- GaRhO3 [C2/m]: r²SCAN formation energy -1.46 eV per atom
- epsilon carbide (Fe$_3$C): r²SCAN formation energy 0.15 eV per atom; vs measured: Fe3C (Pnma): formation enthalpy 5 kcal/mol (298 K)
- SiHClF$_6$ [P1]: r²SCAN+D4 formation energy -2.32 eV per atom
- TlInI$_2$ [Amm2]: HSE06+D3 formation energy -0.58 eV per atom
- S-phase MgCuAl$_2$: GGA-PBEsol formation energy -0.18 eV per atom; vs measured: formation enthalpy -63.3 kJ/mol, or -0.164 eV per atom
- Zr$_4$Ni$_4$Sn$_3$Sb [P$\bar{4}$3m]: r²SCAN formation energy -0.76 eV per atom
- Zr$_2$SnO$_5$ [P2$_1$/c]: r²SCAN formation energy -3.14 eV per atom
- Cu$_2$MoSe$_4$ [I$\bar{4}$2m]: r²SCAN formation energy -0.43 eV per atom